Calculated properties

Within MACE-MPA-0 (machine-learned potential), a neutral C interstitial in MoSiC2 [P63mc] (32-atom cell, from the pure elements) is found to have a formation energy of 2.28 eV.
Within PBE+D3(BJ), a 2D form of monoclinic WMoS4 [Cm, No. 8] (1 ML) is found to have a computed band-gap energy of 1.79 eV. In experiments on WMoS4 (alloy, P63/mmc), the band gap is 2.2 eV (1 layer, 300 K, scanning tunnelling spectroscopy).
Within revPBE, a (11-20) slab of MgZn4S5 (ca. 8 Å thick, in the ordered crystal's own setting) is found to have a computed band-gap energy of 2.75 eV.
A 2D form of trigonal HfZr3Se8 [P-3m1, No. 164] (1 ML) was studied in HSE06@PBE, where its computed Eg^dir equals 1.216 eV.
anti-ThCr2Si2-type La2BiO2 was studied in DFT-PBEsol, where its lattice constant a equals 4.031 angstrom and its unit cell dimension c equals 14.03 angstrom. In experiments on La2BiO2 (I4/mmm), a = 4.084 Å (powder).
the alpha-Li2O (111) surface (film thickness 5.3 Å) was studied in revPBE, where its computed band-gap energy equals 3.02 eV. As measured, bulk Li2O (Fm-3m) has a band gap of 8.0 eV.
Within r2SCAN+rVV10, a (0001) slab of Ti3In (approx. thickness 7 Å, Hf instead of the outermost In) (remark: doubtful) is found to have an E_vac − EF of 4.35 eV.
the hexagonal CoNi3 (0001) surface [P63/mmc, No. 194] (film thickness 8.0 Å) was studied in DFT (LDA), where its DOS near EF (about ±0.2 eV) equals 1.444 states/eV per atom, its spin polarization ratio near the Fermi energy equals -75.27 % and its max. atomic spin moment ms equals 1.712 μB.
Within DFT-PBE, the neutral point defect O_i in rock-salt NaCl [Fm-3m, No. 225] (32-atom supercell, Cl-rich conditions) is found to have a formation energy of 1.27 eV.
Within RPBE, the hexagonal diamond Sn (0001) surface [P63/mmc, No. 194] (3.9 Å thick hydrogen-passivated film) is found to have a CBM depth below vacuum of 4.23 eV.
Within DFT-PBEsol, the orthorhombic PdAuSn8 (010) surface [C222, No. 21] (film thickness 5.8 Å) is found to have a surface energy σ of 0.39 J m-2.
A (110)-oriented surface of sinoite (Si2N2O) (film thickness 9.4 Å) was studied in MACE-MPA-0 (machine-learned potential), where its surface energy σ equals 1.80 J m-2.
Within PBE0@PBE, the cubic Cs3AlF6 (110) surface (film thickness 13.0 Å) is found to have a CBM depth below vacuum of 0.92 eV.
the orthorhombic Al2SeS (100) surface [Pmn21, No. 31] (film thickness 11.2 Å) was studied in DFT-r2SCAN (remark: doubtful: it includes the strain energy of another functional's geometry), where its surface energy σ equals 0.66 J m-2.
Within EAM (force field), the L11 CoPt (10-10) surface (film thickness 3.8 Å) is found to have a surface energy σ of 2.71 J m-2.
orthorhombic Si2GeO6 [C222, No. 21] was studied in HSE06@PBE, where its computed band-gap energy equals 6.66 eV.